With CAM-B3LYP, we obtain for BiSeI (space group Pnma) (on the r2SCAN+rVV10 structure) a computed least direct gap of 4.65 eV. Experimentally, BiSeI (Pnma) has a smallest direct gap of 1.39 eV (film, room-temperature photoluminescence peak).
Calculations on layered perovskite lanthanum dititanate (space group P21) (on the r2SCAN structure) with DD-RSH-CAM with spin-orbit coupling yield a computed least direct gap of 5.60 eV. Measurements on it find an optical gap of 4.0 eV.
Calculations on δ-yttrium sesquisulfide with HSE06+D3 yield a computed least direct gap of 2.27 eV. As measured, it has a band gap of 2.58 eV (monoclinic).
Calculations on BaHgSe2 (space group Pmc21) (on the r2SCAN+rVV10 structure) with G₀W₀@HSE06 yield a computed least direct gap of 2.06 eV. In experiments on it, the band gap is 1.56 eV (optical diffuse reflectance spectroscopy).
With HSE06, corrected for spin-orbit coupling, we obtain for Heusler Ru2TiSn (space group Fm-3m) a computed least direct gap of 0.70 eV.
Calculations on chalcopyrite copper aluminum sulfide (space group I-42d) with MS2 yield a computed least direct gap of 2.17 eV. In experiments on CuAlS2 (I-42d), the band gap is 3.49 eV (chalcopyrite, direct).
With G₀W₀@r²SCAN, plus r²SCAN's shift by spin-orbit coupling, we obtain for defect chalcopyrite cadmium indium telluride (on the r2SCAN+rVV10 structure) a computed least direct gap of 1.60 eV. When it is measured, the smallest direct gap is 1.25 eV.
With r²SCANh, we obtain for Cs2MgGe3Se8 (space group P212121) (on the r2SCAN+rVV10 structure) a computed least direct gap of 2.49 eV. Experiment gives Cs2MgGe3Se8 (P212121) a band gap of 2.04 eV (orthorhombic).
Calculations on KBaB5O9 (space group P21/c) with revTPSS yield a computed least direct gap of 5.43 eV.
With PBE0, we obtain for MnBr2 (space group P-3m1) a computed least direct gap of 5.51 eV. In the lab, MnBr2 (P-3m1) shows a band gap of 4.4 eV (film, 1 layer, 1.7 K, scanning tunnelling spectroscopy).
Calculations on Nowotny–Juza lithium zinc phosphide (on the r2SCAN structure) with CAM-B3LYP yield a computed least direct gap of 5.10 eV.
With r²SCAN0, we obtain for KV2O4(IO3)3 (space group Ima2) (on the r2SCAN structure) a computed least direct gap of 3.72 eV.
Calculations on indium(III) hydroxide (In(OH)3) (space group R-3) (on the r2SCAN structure) with an optimally tuned hybrid with spin-orbit coupling yield a computed least direct gap of 6.25 eV. Experimentally, In(OH)3 (Im-3) has a band gap of 5.17 eV.
Calculations on herzenbergite (tin(II) sulfide) with vdW-DF3-opt2 yield a computed least direct gap of 0.90 eV. Experimentally, SnS (Pnma) has a smallest direct gap of 1.3 eV (alpha-SnS, orthorhombic Pnma, single crystal, 300 K, spectroscopic ellipsometry).
With B3LYP, we obtain for wurtz-stannite AgCd2GaS4 (on the r2SCAN structure) a computed least direct gap of 2.47 eV. Experiment gives it a band gap of 2.15 eV (300 K).
Calculations on Cu3N (space group Pm-3m) with HSE06+D3 yield a computed least direct gap of 1.54 eV. Measurements on Cu3N (Pm-3m) find a smallest direct gap of 1.77 eV (direct Tauc gap, N-rich film sputtered in N2+Ar at 3.5 Pa, surface oxidised, transmission).
Calculations on Ag2In2GeSe6 (space group Cc) (on the r2SCAN+rVV10 structure) with CAM-B3LYP yield a computed least direct gap of 3.88 eV. In experiments on it, the band gap is 1.55 eV (300 K, optical absorption edge).
With hybrid DFT (HSE06), we obtain for InSb2Se4Br (space group C2/m) a computed least direct gap of 1.75 eV. Experiment gives it a band gap of 1.35 eV (UV-vis diffuse reflectance).
With PBE0, we obtain for NaSmP2S6 (space group P21/c) (remark: 4f levels left out) a computed least direct gap of 4.65 eV.
Calculations on NaInTe2 (space group I4/mcm) (on the r2SCAN+rVV10 structure) with QSGW yield a computed least direct gap of 2.19 eV.
Calculations on RbBiGeS4 (space group P21/c) (on the r2SCAN+rVV10 structure) with hybrid DFT (HSE06) yield a computed least direct gap of 2.71 eV.
With MS2, we obtain for Tl2CdSnSe4 (space group I-42m) a computed least direct gap of 0.76 eV. As measured, Tl2CdSnSe4 (I-42m) has a band gap of 1.39 eV (optical).
Calculations on zircon-type lutetium vanadate (space group I41/amd) with DFT (PBE) yield a computed least direct gap of 2.90 eV. Experimentally, it has a band gap of 3.8 eV (single crystal).
With r²SCANh, we obtain for NaYbP2S6 (space group P-1) a computed least direct gap of 0.66 eV.
Calculations on CsNbB2O6 (space group Pmn21) with r²SCANh yield a computed least direct gap of 4.93 eV.
With HSEsol, we obtain for bismuth zinc oxyborate (Bi2ZnB2O7) (space group Pba2) a computed least direct gap of 3.85 eV.
Calculations on rock-salt strontium monoselenide (on the r2SCAN+rVV10 structure) with HISS yield a computed least direct gap of 4.10 eV. Experiment gives it a smallest direct gap of 4.47 eV (NaCl type, single crystal, 2 K, direct gap at X point).
Calculations on NaOsO3 (space group Pnma) with B3LYP yield a computed least direct gap of 1.97 eV. Measurements on it find a band gap of 0.1 eV (extrapolated to 0 K, by optical conductivity).
Calculations on α-NaFeO2-type KBiSe2 (on the r2SCAN+rVV10 structure) with evGW0 yield a computed least direct gap of 2.41 eV. In the lab, KBiSe2 (alloy, Fm-3m) shows a band gap of 0.84 eV (diffuse reflectance).
Calculations on tetragonal CsAuBr3 perovskite (on the r2SCAN+rVV10 structure) with B3LYP yield a computed least direct gap of 1.10 eV. Experiment gives it an optical gap of 1.6 eV (distorted perovskite, optical reflectivity).
Calculations on hexagonal Na3Sb (space group P63/mmc) with DFT (PBEsol) yield a computed least direct gap of 0.43 eV. As measured, it has a band gap of 1.1 eV (α).
Calculations on Hg3AsS4Br (space group P63mc) (on the r2SCAN structure) with G₀W₀@r²SCAN yield a computed least direct gap of 2.91 eV.